Simulation summary

We ran GGA-PBEsol on Li2IrMg (F-43m, #216) and found that its calculated band gap is 0.00 eV. When AcCsS2 (P63/mmc, #194) is calculated with HSE, the calculated band gap is 3.72 eV. We ran DFT-LDA on FeWB2 (Pnma, #62) and found that its calculated band gap is 0.00 eV. When V2ZnMgO6 (Amm2, #38) (ferromagnetic alignment) is calculated with HSE, the calculated band gap is 3.95 eV. When NiPt2 (Immm, #71) (spin-polarized, FM) is calculated with r²SCAN, the calculated band gap is 0.00 eV. We ran GGA-PBEsol on GaRh2W (I4/mmm, #139) and found that its calculated band gap is 0.00 eV. When Sc5PSe4 (I4/m, #87) (8 GPa) is calculated with GGA-PBEsol, the calculated band gap is 0.00 eV. We ran r2SCAN+D4 on C16H11N3 (P-1) and found that its calculated band gap is 1.98 eV. In the lab, unstrained C (diamond, Fd-3m) shows a band gap of 5.47 eV. When 3R graphite (C) (+1.5% [11-20] uniaxial strain, lateral dimensions fixed) is calculated with vdW-DF2, the calculated band gap is 0.00 eV. We ran r²SCAN on WNb2TaC4 (R3m, #160) (R3m atomic arrangement with 10% mixed pairs) and found that its calculated band gap is 0.00 eV. We ran r²SCAN on Hf3Cu4SiGe (P-6) and found that its calculated band gap is 0.00 eV. When MnRb2H4 (I4/mmm, #139) is calculated with HSE (remark: not the ground state; doubtful), the calculated band gap is 0.68 eV. We ran rVV10 on PbZr5Se8 (C2/m, #12) and found that its calculated band gap is 0.00 eV. We ran TPSSh on Sc2GeSe4 (P-1, #2) and found that its calculated band gap is 0.95 eV. When Sn5Ge3O8 (P4mm, #99) (-2.4% biaxial strain parallel to (001)) is calculated with rev-vdW-DF2, the calculated band gap is 0.31 eV. We ran HSEsol on Cu2Lu2S5 (P42/m, #84) and found that its calculated band gap is 0.00 eV.